DFT results

| crystal | symmetry | functional | remark | result | experiment |
|---|---|---|---|---|---|
| monoclinic gadolinium tantalum oxide (GdTaO$_{4}$) | #13 | r2SCAN | - | largest atomic moment 6.87 μB; magnetisation 0.00 T; lead of parallel spins over the best other order -1 meV per magnetic atom | GdTaO4 (C2/c): saturation moment per atom 1.147 μB (powder, saturating magnetisation at 2 K and 9 T) |
| LiNiO2 | C2/m | r²SCAN+U | - | largest atomic moment 0.97 μB; magnetisation 0.00 T; lead of parallel spins over the best other order -6.5 meV per magnetic atom | - |
| cubic intermetallic Fe$_{4}$Rh$_{3}$Pd | #229 | r2SCAN | - | largest atomic moment 3.38 μB; magnetisation 1.77 T; size of the spin polarisation at Fermi level 82 %; lead of parallel spins over the best other order 35.9 meV per magnetic atom | - |
| V7Se8 | P-3m1 | r²SCAN+D4 | the magnetic order is undecided | largest atomic moment 2.31 μB; magnetisation 0.11 T; size of the spin polarisation at Fermi level 58 %; lead of parallel spins over the best other order -87 meV per magnetic atom | - |
| VAu3 | P4/mmm | r²SCAN+rVV10 | - | largest atomic moment 1.97 μB; magnetisation 0.00 T; size of the spin polarisation at Fermi level 0.00 %; lead of parallel spins over the best other order -200.5 meV per magnetic atom | - |
| Mn7As3 | P4 | r²SCAN+rVV10 | - | largest atomic moment 3.97 μB; magnetisation 0.12 T; size of the spin polarisation at Fermi level 23 % | - |
| orthorhombic strontium lanthanum cobalt oxide (SrLa$_{2}$CoO$_{6}$) | #36 | r²SCAN+U | - | largest atomic moment 2.98 μB; magnetisation 0.00 T; lead of parallel spins over the best other order -1 meV per magnetic atom | - |
| monoclinic NiAgPS$_{4}$ | #5 | r²SCAN+rVV10 | - | largest atomic moment 1.31 μB; magnetisation 0.00 T; lead of parallel spins over the best other order -13 meV per magnetic atom | - |
| orthorhombic intermetallic La$_{3}$Co$_{2}$TlSn$_{6}$ | #65 | r2SCAN | the magnetic order is undecided | largest atomic moment 0.81 μB; magnetisation 0.07 T; size of the spin polarisation at Fermi level 20 %; lead of parallel spins over the best other order 1 meV per magnetic atom | - |
| orthorhombic copper nickel oxide (Cu$_{2}$Ni$_{2}$O$_{5}$) | #58 | r²SCAN+U | - | largest atomic moment 1.80 μB; magnetisation 1.03 T | - |
| orthorhombic NiLi$_{2}$GeO$_{4}$ | #74 | r²SCAN+U | - | largest atomic moment 1.65 μB; magnetisation 0.00 T; lead of parallel spins over the best other order -122 meV per magnetic atom | - |
| cubic calcium copper rhenium oxide (CaCu$_{3}$Re$_{4}$O$_{12}$) | #204 | r²SCAN+U | - | largest atomic moment 1.07 μB; magnetisation 0.00 T; lead of parallel spins over the best other order -152 meV per magnetic atom | - |
| W3Ni | P4/mmm | r2SCAN | the magnetic order is undecided | largest atomic moment 0.15 μB; magnetisation 0.00 T; size of the spin polarisation at Fermi level 1 %; lead of parallel spins over the best other order 1 meV per magnetic atom | - |
| cubic intermetallic ZrMnAu$_{2}$ | #225 | r2SCAN | - | largest atomic moment 4.36 μB; magnetisation 0.00 T; size of the spin polarisation at Fermi level 0.00 %; lead of parallel spins over the best other order -12 meV per magnetic atom | - |
| hexagonal RuCrSrBaO$_{6}$ | #186 | r2SCAN | - | largest atomic moment 1.81 μB; magnetisation 0.37 T | - |
| triclinic VIn$_{2}$AsSe$_{6}$ | #1 | r²SCAN+rVV10 | the magnetic order is undecided | largest atomic moment 1.30 μB; magnetisation 0.05 T; size of the spin polarisation at Fermi level 34 %; lead of parallel spins over the best other order 0.0 meV per magnetic atom | - |
| BaV2Sb2 | P4/mbm | r2SCAN | - | largest atomic moment 2.08 μB; magnetisation 0.00 T; size of the spin polarisation at Fermi level 0.00 %; lead of parallel spins over the best other order -78 meV per magnetic atom | - |
| SrCrCoPdP3 | P2/c | r2SCAN | the magnetic order is undecided | largest atomic moment 2.47 μB; magnetisation 0.03 T; size of the spin polarisation at Fermi level 5 %; lead of parallel spins over the best other order -44 meV per magnetic atom | - |
| tetragonal chromium nitride (Cr$_{7}$N) | #129 | r2SCAN | - | largest atomic moment 2.51 μB; magnetisation 0.00 T; size of the spin polarisation at Fermi level 0.00 % | - |
| orthorhombic intermetallic MnFe$_{2}$Ir | #38 | r2SCAN | - | largest atomic moment 3.64 μB; magnetisation 2.20 T; size of the spin polarisation at Fermi level 46 %; lead of parallel spins over the best other order 6 meV per magnetic atom | - |
| triclinic Cu$_{7}$Ni$_{2}$H$_{6}$Si$_{12}$CO$_{38}$ | #2 | r²SCAN+U+rVV10 | the magnetic order is undecided | largest atomic moment 1.72 μB; magnetisation 0.15 T; lead of parallel spins over the best other order 0.0 meV per magnetic atom | - |
| triclinic copper indium tungsten oxide (CuIn$_{2}$WO$_{4}$) | #1 | r2SCAN | the magnetic order is undecided | largest atomic moment 0.27 μB; magnetisation 0.02 T; size of the spin polarisation at Fermi level 45 %; lead of parallel spins over the best other order 0.0 meV per magnetic atom | - |
| tetragonal iron zirconium oxide (FeZrO$_{4}$) | #140 | r²SCAN+U | - | largest atomic moment 3.29 μB; magnetisation 0.00 T; lead of parallel spins over the best other order -92 meV per magnetic atom | - |
| tetragonal strontium niobium oxide (Sr$_{2}$Nb$_{2}$O$_{5}$) | #139 | r2SCAN | - | largest atomic moment 0.26 μB; magnetisation 0.00 T; size of the spin polarisation at Fermi level 0.00 %; lead of parallel spins over the best other order -4.7 meV per magnetic atom | - |